ordered Sr2AgHg0.5Cd1.5V3O12 (P1)
functional: r²SCAN
ΔE_f: -2.3 eV per atom

Mg5Ga3 (I4/mcm)
functional: r²SCAN
ΔE_f: -0.1 eV per atom

WAs2Te2 (P3m1)
functional: r2SCAN+rVV10
ΔE_f: 0.0 eV per atom

LiCuGe2Te3 (Cm)
functional: HSE
ΔE_f: -0.3 eV per atom

Nd2Cd6Se9 (P-31m)
functional: r²SCAN
ΔE_f: -1.1 eV per atom

Li6Os8Ir7 (R-3m), spin-restricted
functional: r²SCAN
ΔE_f: -0.1 eV per atom

ordered ZnIn0.5Al1.5O4 (R-3m)
functional: r²SCAN
ΔE_f: -2.6 eV per atom

Sc4Hf2Tc3Al3 (P-3m1)
functional: r²SCAN
ΔE_f: -0.4 eV per atom

Li3YP2 (P-3m1)
functional: r2SCAN+rVV10
ΔE_f: -1.2 eV per atom

Ti5CuBi3 (P63/mcm)
functional: r²SCAN
ΔE_f: -0.2 eV per atom

Ag2PdPtS4 (Pbam)
functional: r²SCAN
ΔE_f: -0.3 eV per atom

V(OH)F (R3m)
functional: r2SCAN+rVV10
ΔE_f: -2.1 eV per atom

Mg3PN (R-3c)
functional: r²SCAN
ΔE_f: -0.9 eV per atom

AlSF (I-4m2)
functional: r²SCAN
ΔE_f: -2.4 eV per atom

MgNiGeO4 (Imma)
functional: r2SCAN+U+rVV10
ΔE_f: -2.1 eV per atom

CsInSb3As (P1)
functional: r2SCAN+rVV10
ΔE_f: -0.3 eV per atom

ThFeC (P42/mmc)
functional: r²SCAN
ΔE_f: -0.3 eV per atom

Cr3Ni2N (P4132)
functional: r²SCAN
ΔE_f: -0.2 eV per atom

BeGaB (F-43m)
functional: r²SCAN
ΔE_f: 0.1 eV per atom

AlBS3 (Cc)
functional: r²SCAN
ΔE_f: -0.8 eV per atom

NaPd3Tl5 (C2/m), spin-restricted
functional: r²SCAN
ΔE_f: -0.2 eV per atom

RuP3 (Im-3)
functional: r2SCANh
ΔE_f: -0.5 eV per atom

Tl3MoF6 (C2/m)
functional: r²SCAN
ΔE_f: -2.2 eV per atom

SrLaO2(O2) (Cm)
functional: r²SCAN
ΔE_f: -2.5 eV per atom

CuMn2Te3 (Imm2)
functional: r²SCAN
ΔE_f: -0.4 eV per atom

CsCuZnTiSe4 (Ama2)
functional: HSEsol
ΔE_f: -1.1 eV per atom

WC-type molybdenum monocarbide
functional: r²SCAN
ΔE_f: -0.2 eV per atom
lab value: formation enthalpy = -8.4 kJ/mol (simple hexagonal, 298 K)

tetragonal yttrium dicarbide (I4/mmm)
functional: r²SCAN
ΔE_f: -0.4 eV per atom
lab value: formation enthalpy = -113 kJ/mol (tetragonal, 298 K)

CaNiH3 (Pm-3m)
functional: revTPSS
ΔE_f: -0.4 eV per atom

FePd3 (R-3m)
functional: r²SCAN
ΔE_f: -0.2 eV per atom
lab value: FePd3 (Pm-3m): formation enthalpy = -63.99 kJ/mol, or -0.1658 eV/atom (high-temperature direct synthesis calorimetry)

ThTiO4 (I41/a)
functional: r²SCAN
ΔE_f: -3.8 eV per atom

Ti7O13 (P-1)
functional: r2SCAN+U
ΔE_f: -3.3 eV per atom
lab value: formation enthalpy = -6178 kJ/mol (298 K)